Formula & Space group & Case & Functional & Remark & Calculated band gap [eV] & experimental value \\
\hline
InGa$_{2}$AlO$_{6}$ & No. 146 & +1.5% biaxial strain parallel to (0001) & HSE06@PBE & - & 3.75 & - \\
Zr2Ti3N5 & C2/m & +1.5% biaxial strain in the (001) plane & DFT (PBEsol) & - & 0.00 & - \\
WMo$_{2}$CrN$_{4}$ & No. 156 & - & WC & doubtful & 0.00 & - \\
SiGe & No. 156 & - & GFN1-xTB (tight binding) & - & 0.23 & Si0.5Ge0.5 (alloy, amorphous): optical gap 1.45 eV (film, hydrogenated a-Si,Ge:H, about 50 at.% Ge, glow discharge, Tauc plot) \\
K2Na2OI2 & I4/mmm & - & HSE06@PBE & - & 2.98 & - \\
BaCaTi$_{2}$O$_{6}$ & No. 123 & +1.2% biaxial strain parallel to (110) & DFT-LDA & - & 1.75 & - \\
ruthenarsenite (ruthenium arsenide) & - & under uniaxial strain of -2% in the [001] direction & SCAN & - & 0.00 & - \\
Sb$_{3}$AsS$_{3}$ & No. 160 & at the lattice parameters of Tl$_{3}$AsS$_{3}$ & DFT (PBEsol) & - & 0.76 & - \\
Al$_{5}$P$_{3}$As$_{2}$ & No. 119 & - & DFT (PBE) & - & 1.47 & - \\
Rb$_{2}$GeSe$_{3}$ & No. 12 & under uniaxial strain of -2.4% in the [001] direction & DFT-LDA & - & 1.22 & - \\
Ni4TiGeO8 & F-43m & +0.75% biaxial strain in the (111) plane & DFT (PBE) & - & 0.87 & - \\
SnGeTe2 & R3m & - & DFT (PBEsol) & - & 0.29 & - \\
cubic perovskite rubidium magnesium fluoride & - & - & GW (G0W0 from LDA) & - & 11.09 & - \\
InGa$_{7}$Se$_{7}$S & No. 156 & strained +2.25% in shear between [1$\bar{1}$00] and [0001] & rSCAN & - & 1.32 & - \\
HfZr$_{3}$O$_{8}$ & No. 121 & - & DFT (PBE) & - & 4.19 & - \\
Pd$_{3}$Ni$_{3}$Cd$_{2}$N$_{2}$ & No. 99 & - & DFT (PBE) & - & 0.00 & - \\
Ga$_{3}$AlN$_{4}$ & No. 8 & - & DFT (PBEsol) & - & 2.37 & Ga3AlN4 (alloy, P63mc): band gap 3.95 eV (film, 106 nm, 300 K, spectroscopic ellipsometry) \\
PbZrO$_{3}$ (PZO) & No. 38 & +2% uniaxial deformation along [010], cell otherwise fixed & DFT (PBE) & - & 2.68 & - \\
Mg$_{3}$ZnGe$_{2}$Si$_{2}$N$_{8}$ & No. 1 & - & HSE06@PBE & - & 4.60 & - \\
WMoSe$_{4}$ & - & 2D slab & HSE06@PBE & - & 2.11 & - \\
Sn$_{4}$SeS$_{3}$ & No. 221 & at the lattice parameters of Cd$_{4}$SeS$_{3}$ & DFT (PBE) & - & 0.16 & SnS0.75Se0.25 (alloy, orthorhombic, Pnma): smallest direct gap 1.2 eV (film, UV-Vis transmission) \\
monoclinic sodium hydroxide & - & +2.25% biaxial strain parallel to (010) & GW (G0W0 from PBE) & - & 5.71 & - \\
Ta$_{3}$TiVC$_{5}$ & No. 107 & - & DFT (PBE) & - & 0.00 & - \\
HfZrSn$_{2}$Se$_{8}$ & No. 5 & -2% biaxial strain parallel to (010) & HSE06@PBE & doubtful: the step to a band edge, which was taken from another method's bands, may not hold here & 1.64 & - \\
Ti$_{3}$CoSi$_{8}$ & No. 221 & - & DFT-LDA & - & 0.00 & - \\
Li$_{4}$Br$_{3}$Cl & No. 221 & strained +3.38% in shear between [001] and [110] & HSE06@PBE & - & 6.21 & - \\
HfZrMoN3 & P3m1 & - & HSEsol & - & 0.00 & - \\
CaHgBiF & No. 129 & at the lattice parameters of CaCdBiF & optB88-vdW & - & 0.00 & - \\
AsTaO$_{4}$ & No. 65 & input structure: Cmmm, No. 65 & PBE0 & - & 2.75 & - \\
ordered Ba0.5Sr0.5HfO3 & Fm-3m & - & HSE06@PBE & - & 5.40 & - \\
ZrSiO$_{4}$ (zirconium silicate) & No. 65 & at the lattice parameters of ZrGeO$_{4}$ & GW (G0W0 from PBE) & - & 2.92 & unstrained ZrSiO4 (phase not stated): band gap 6.5 eV \\
matlockite-type SrFBr & No. 129 & -3% uniaxial deformation along [110], cell otherwise fixed & DFT (r2SCAN) & - & 5.78 & - \\